First-principles data

[r2SCAN+rVV10] TiS2 (R-3m, No. 166): dω/dP of the highest-frequency phonon = 1.9 cm-1/GPa, Grüneisen parameter γi of the highest-wavenumber mode = 0.12, minimum mode Grüneisen parameter for frequencies at or above 50 cm-1 = 0.12, bulk modulus B = 25 GPa; vs lab value: TiS2 (P-3m1): bulk modulus 45.9 GPa
[DFT-r2SCAN] HoPdZn (P-62m, No. 189): dω/dP of the highest-frequency phonon = 4.0 cm-1/GPa, Grüneisen parameter γi of the highest-wavenumber mode = 2.29, minimum mode Grüneisen parameter for frequencies at or above 50 cm-1 = 1.0, bulk modulus B = 100 GPa
[r2SCAN+U] Ba4MnRuO8 (Cmmm, No. 65): dω/dP of the highest-frequency phonon = 7.0 cm-1/GPa, Grüneisen parameter γi of the highest-wavenumber mode = 1.08, minimum mode Grüneisen parameter for frequencies at or above 50 cm-1 = 0.03, bulk modulus B = 106 GPa
[DFT-r2SCAN] Zr3GeO (Cmcm): dω/dP of the highest-frequency phonon = 6.0 cm-1/GPa, Grüneisen parameter γi of the highest-wavenumber mode = 2.14, minimum mode Grüneisen parameter for frequencies at or above 50 cm-1 = 0.9, bulk modulus B = 157 GPa
[DFT-r2SCAN] Th3Ge2 (P4/mbm, No. 127): dω/dP of the highest-frequency phonon = 6.2 cm-1/GPa, Grüneisen parameter γi of the highest-wavenumber mode = 3.13, minimum mode Grüneisen parameter for frequencies at or above 50 cm-1 = -0.3, bulk modulus B = 86 GPa
[DFT-r2SCAN] ordered AgIn0.5Ga0.5S2 (I-4, No. 82): dω/dP of the highest-frequency phonon = 6.1 cm-1/GPa, Grüneisen parameter γi of the highest-wavenumber mode = 1.12, minimum mode Grüneisen parameter for frequencies at or above 50 cm-1 = 0.3, bulk modulus B = 63 GPa
[DFT-r2SCAN] MgRuSn4 (I4/mcm): dω/dP of the highest-frequency phonon = 6.1 cm-1/GPa, Grüneisen parameter γi of the highest-wavenumber mode = 1.81, minimum mode Grüneisen parameter for frequencies at or above 50 cm-1 = 1.1, bulk modulus B = 84 GPa
[r2SCAN+rVV10] NbS2Br2 (C2/m): dω/dP of the highest-frequency phonon = 2.7 cm-1/GPa, Grüneisen parameter γi of the highest-wavenumber mode = 0.10, minimum mode Grüneisen parameter for frequencies at or above 50 cm-1 = 0.09, bulk modulus B = 22 GPa
[DFT-r2SCAN] hexagonal Pd2Ge (P-62m, No. 189): dω/dP of the highest-frequency phonon = 3.1 cm-1/GPa, Grüneisen parameter γi of the highest-wavenumber mode = 2.19, minimum mode Grüneisen parameter for frequencies at or above 50 cm-1 = 1.5, bulk modulus B = 166 GPa
[DFT-r2SCAN] alpha-cristobalite SiO2 (P41212): dω/dP of the highest-frequency phonon = -15.0 cm-1/GPa, Grüneisen parameter γi of the highest-wavenumber mode = -0.19, minimum mode Grüneisen parameter for frequencies at or above 50 cm-1 = -0.24, bulk modulus B = 15 GPa; vs lab value: bulk modulus 16.4 GPa (single crystal, Brillouin scattering)
[DFT-r2SCAN] BaAu3Ge (P4/nmm, No. 129): dω/dP of the highest-frequency phonon = 6.2 cm-1/GPa, Grüneisen parameter γi of the highest-wavenumber mode = 2.21, minimum mode Grüneisen parameter for frequencies at or above 50 cm-1 = 1.1, bulk modulus B = 73 GPa
[r2SCAN+rVV10] 3R graphite (C): dω/dP of the highest-frequency phonon = 6.7 cm-1/GPa, Grüneisen parameter γi of the highest-wavenumber mode = 0.16, minimum mode Grüneisen parameter for frequencies at or above 50 cm-1 = -0.05, bulk modulus B = 38 GPa; vs lab value: C (diamond, Fd-3m): bulk modulus 443 GPa
[DFT-r2SCAN] SrAl2H2 (P-3m1, No. 164): dω/dP of the highest-frequency phonon = 3.7 cm-1/GPa, Grüneisen parameter γi of the highest-wavenumber mode = 0.11, minimum mode Grüneisen parameter for frequencies at or above 50 cm-1 = 0.02, bulk modulus B = 42 GPa
[r2SCAN+U] FeSnSbO6 (P42nm, No. 102): dω/dP of the highest-frequency phonon = 5.9 cm-1/GPa, Grüneisen parameter γi of the highest-wavenumber mode = 1.56, minimum mode Grüneisen parameter for frequencies at or above 50 cm-1 = -5.4, bulk modulus B = 205 GPa
[DFT-r2SCAN] BaMnPF (P4/nmm, No. 129): dω/dP of the highest-frequency phonon = 5.4 cm-1/GPa, Grüneisen parameter γi of the highest-wavenumber mode = 0.97, minimum mode Grüneisen parameter for frequencies at or above 50 cm-1 = 0.8, bulk modulus B = 57 GPa
[DFT-r2SCAN] SrCo2Ge2 (I4/mmm, No. 139) (remark: In frozen waves, with the same functional and other k-points, the mode nearest to the one at 123 cm⁻¹ lies at 134, so that frequency is doubtful): dω/dP of the highest-frequency phonon = 3.3 cm-1/GPa, Grüneisen parameter γi of the highest-wavenumber mode = 0.85, minimum mode Grüneisen parameter for frequencies at or above 50 cm-1 = 0.85, bulk modulus B = 69 GPa
[DFT-r2SCAN] Mn3AlB4 (Pmmm): dω/dP of the highest-frequency phonon = 4.9 cm-1/GPa, Grüneisen parameter γi of the highest-wavenumber mode = 0.76, minimum mode Grüneisen parameter for frequencies at or above 50 cm-1 = 0.58, bulk modulus B = 137 GPa
[DFT-r2SCAN] La5Sn3Br (P63/mcm, No. 193): dω/dP of the highest-frequency phonon = 6.5 cm-1/GPa, Grüneisen parameter γi of the highest-wavenumber mode = 2.10, minimum mode Grüneisen parameter for frequencies at or above 50 cm-1 = -1.1, bulk modulus B = 53 GPa
[DFT-r2SCAN] Ba4Sc3O10 (I4/mmm): dω/dP of the highest-frequency phonon = 8.0 cm-1/GPa, Grüneisen parameter γi of the highest-wavenumber mode = 1.72, minimum mode Grüneisen parameter for frequencies at or above 50 cm-1 = 0.11, bulk modulus B = 111 GPa
[DFT-r2SCAN] PdBi (P63/mmc, No. 194): dω/dP of the highest-frequency phonon = 4.4 cm-1/GPa, Grüneisen parameter γi of the highest-wavenumber mode = 2.55, minimum mode Grüneisen parameter for frequencies at or above 50 cm-1 = 2.3, bulk modulus B = 100 GPa
[DFT-r2SCAN] Mg3BN3 (P63/mmc, No. 194): dω/dP of the highest-frequency phonon = 7.0 cm-1/GPa, Grüneisen parameter γi of the highest-wavenumber mode = 0.41, minimum mode Grüneisen parameter for frequencies at or above 50 cm-1 = -3.2, bulk modulus B = 108 GPa
[DFT-r2SCAN] Pt2NiGe (Fmmm, No. 69): dω/dP of the highest-frequency phonon = 2.1 cm-1/GPa, Grüneisen parameter γi of the highest-wavenumber mode = 1.77, minimum mode Grüneisen parameter for frequencies at or above 50 cm-1 = 1.5, bulk modulus B = 211 GPa
[DFT-r2SCAN] rhombohedral NdAl3(BO3)4: dω/dP of the highest-frequency phonon = 5.0 cm-1/GPa, Grüneisen parameter γi of the highest-wavenumber mode = 0.70, minimum mode Grüneisen parameter for frequencies at or above 50 cm-1 = -0.06, bulk modulus B = 191 GPa
[DFT-r2SCAN] Ta5Ge3 (I4/mcm, No. 140): dω/dP of the highest-frequency phonon = 2.6 cm-1/GPa, Grüneisen parameter γi of the highest-wavenumber mode = 1.89, minimum mode Grüneisen parameter for frequencies at or above 50 cm-1 = 1.3, bulk modulus B = 208 GPa